First-principles data

With r²SCAN+rVV10, we obtain for alpha-B2O3 a volume of 8.9 Å³ per atom. Experiment gives B2O3 (P3121) a volume of 9.05 Å³/atom (diffraction).
Calculations on HgCdO2 (C2/m) with r²SCANh yield a volume of 16.0 Å³ per atom. In the lab, HgCdO2 (C2/m) shows a volume of 15.04 Å³/atom (diffraction).
Calculations on P4S7 (#14) with r²SCAN+rVV10 yield a volume of 23.8 Å³ per atom.
Calculations on InAsSe (C2/m) with r²SCAN+rVV10 yield a volume of 26.9 Å³ per atom.
With r²SCAN, we obtain for BiCo2O6 (#136) a volume of 10.4 Å³ per atom.
Calculations on ordered InSb0.75P0.25 (#25) with r²SCAN+rVV10 yield a volume of 32.2 Å³ per atom.
With r²SCAN, we obtain for Sc3Fe4Ge4 (Immm) a volume of 15.9 Å³ per atom.
Calculations on Hf3MoCu2 (#65) with r²SCAN yield a volume of 17.2 Å³ per atom.
With r²SCAN+rVV10, we obtain for Tl3Sb2Cl9 (#62) a volume of 29.8 Å³ per atom.
Calculations on InSbSe3 (Pnma) with HSE06+D3 yield a volume of 25.5 Å³ per atom.
With HSE, we obtain for Sr2ZnTeO6 (#12) a volume of 12.6 Å³ per atom.
With r²SCAN, we obtain for CoPd15Se32 (#2) a volume of 20.9 Å³ per atom.
Calculations on NaCl-type SrO with r²SCAN+rVV10 yield a volume of 17.0 Å³ per atom. In the lab, SrO (Fm-3m) shows a volume of 17.01 Å³/atom (diffraction).
With r²SCAN, we obtain for Bi7FeGa16S32 (I4) a volume of 24.5 Å³ per atom.
Calculations on Sc2Ti2O7 (#12) with r²SCAN yield a volume of 13.1 Å³ per atom.
With r²SCAN, we obtain for CaP2O6 (P21/c) a volume of 12.8 Å³ per atom. In the lab, it shows a volume of 12.71 Å³/atom (diffraction).
Calculations on Y12Zr12ON18 (#1) (no spin) with r²SCAN yield a volume of 15.0 Å³ per atom.
With r²SCAN+rVV10, we obtain for Mg4TiN4 (P-1) a volume of 11.8 Å³ per atom.
With r²SCAN+rVV10, we obtain for Pt4Zn3Al (#139) a volume of 14.1 Å³ per atom.
With r²SCAN+rVV10, we obtain for ordered Sr0.5Ca0.5I2 (#10) a volume of 42.7 Å³ per atom.
With GGA-PBEsol, we obtain for Ca3Ni8In4 (P63mc) a volume of 16.8 Å³ per atom. Experiment gives Ca3Ni8In4 (P63mc) a volume of 17.55 Å³/atom (diffraction).
Calculations on ZrNi3Ge2 (#12) with GGA-PBEsol yield a volume of 13.7 Å³ per atom.
Calculations on LuCu4Al7O16 (#10) with r²SCAN+U yield a volume of 9.8 Å³ per atom.
With r²SCAN+rVV10, we obtain for BiCuP2Te6 (#148) a volume of 30.7 Å³ per atom.
Calculations on CsNi2In9 (#191) with r²SCAN+rVV10 yield a volume of 24.1 Å³ per atom.
With r²SCAN, we obtain for NiSnSe (#198) a volume of 18.6 Å³ per atom.
Calculations on Gd2FeSbO7 (#74) with r²SCAN+U yield a volume of 12.5 Å³ per atom.
Calculations on RaSr(O2)2 (#12) with r²SCAN+rVV10 yield a volume of 16.7 Å³ per atom.
With r²SCAN+rVV10, we obtain for Na2TiTe3 (#12) a volume of 27.9 Å³ per atom.
Calculations on Ba16CdMn7I48 (#2) with r²SCAN+U+rVV10 yield a volume of 40.0 Å³ per atom.
Calculations on LuTi8Nb8Sb7O48 (#1) with r²SCANh yield a volume of 12.2 Å³ per atom.
Calculations on PdIn31Sn16Se16 (#3) with r²SCAN+rVV10 yield a volume of 32.1 Å³ per atom.